Calculated properties

[DFT (PBE)] WZrS₂Te₂ (space group P6̄m2, #187): density of states within about 0.2 eV of the Fermi level = 0.515 states/eV per atom
[DFT (PBE)] BiSbSe₃, free-standing 2D crystal: lowest optical phonon at the zone centre (negative if imaginary) = 44.62 cm⁻¹
[DFT (PBE)] LaRu₃Si₂ (space group P6/mmm, #191), under biaxial strain of -1.6% in the (0001) plane: volume = 16.7 Å³ per atom; vs experiment: unstrained LaRu3Si2 (P63/m): volume = 16.55 Å³/atom (diffraction)
[HSE06@PBE] GaAlN₂ (space group Pmc2₁, #26): calculated band gap = 4.56 eV
[PET-MAD-S 1.6 (machine-learned potential)] molybdenum diarsenide (space group C2/m, #12), +3.6% shear deformation between [001] and [010]: energy relative to the unstrained cell = 5.794 meV/atom, shear stress = 2.958 GPa
[DFT (PBE)] MnFe (space group P4/mmm, #123) (remark: doubtful): formation energy = 0.09 eV per atom
[DFT (r2SCAN)] ThBi2 (space group P4/nmm): lowest optical phonon at the zone centre (negative if imaginary) = 40.87 cm⁻¹
[MACE-MPA-0 (machine-learned potential)] ZnHgSSe (space group Pmm2, #25), under biaxial strain of +1.5% in the (001) plane: energy relative to the unstrained cell = 1.728 meV/atom, mean in-plane stress, positive in tension = 0.733 GPa
[SevenNet-l3i5+D3(BJ) (machine-learned potential)] AlB3N4 (space group P-6m2), at 8 GPa: volume = 8.9 Å³ per atom
[DFT (r2SCAN)] ZrNb₅CN₅ (space group P3m1, #156), +2% [112̄0] uniaxial strain: mean transverse strain = -0.471 %
[DFT (PBEsol)] YLuO₃ (space group P3m1, #156): calculated smallest direct gap = 4.407 eV
[rSCAN] CdBiSbTe4, sheet: ionization energy = 5.29 eV